DFT results

crystal & space group & system & theory & remark & result & measured \\
\hline
HfGe2 & Cmcm & +2% uniaxial strain along [001], other dimensions held & r2SCAN+SOC & - & DOS within ~0.2 eV of E$_F$ 0.256 states/eV per atom & - \\
Ta-Au compound TaAu$_5$ & No. 12 & - & LDA & - & atomic volume 16.8 Å³ per atom & - \\
cadmium platinum fluoride (CdPtF$_6$) & No. 148 & - & r2SCAN & doubtful: two programs disagree under PBEsol & mean NN distance 1.979 angstrom; a-axis lattice constant 5.105 angstrom; c 14.66 angstrom; average Pt-site bond length (6 nearest neighbors) 1.943 angstrom & a = 5.116 Å (single crystal, X-ray diffraction) \\
K$_6$OPo$_2$ & No. 164 & - & PBEsol & - & formation energy per atom -0.96 eV/atom & - \\
GaInScLu$_2$N$_5$ & No. 44 & - & PBEsol & doubtful & ⟨ε$_∞$⟩ 9.675; n$_{avg}$ (long-wavelength limit, mean over directions) 3.111 & - \\
niobium vanadium nitride (NbVN$_2$) & No. 44 & uniaxial strain ∥ [001]: +1.2% & r2SCAN & - & DOS within ~0.2 eV of E$_F$ 0.120 states/eV per atom; strain energy 2.218 meV/atom; σ$_{uniaxial}$ (tensile > 0) 6.092 GPa & - \\
Mg$_3$STe$_2$ & No. 164 & +1% equibiaxial strain in (10$\bar{1}$0) & HSE06 & - & c 9.973 angstrom; mass density 4.259 g/cc; mean NN distance 2.809 angstrom; shortest Te–X distance (X in the first shell) 2.913 angstrom; largest Te–ligand distance in the first coordination shell 2.933 angstrom; lattice strain Δd/d$_0$ of the (10$\bar{1}$0) planes -0.639 % & - \\
cadmium selenide (CdSe) & No. 160 & uniaxial strain ∥ [1$\bar{1}$00]: -1% & PET-MAD-S 1.6 (machine-learned potential) & - & lowest optical-branch frequency at the BZ center (negative for an imaginary mode) 24.29 cm⁻¹ & - \\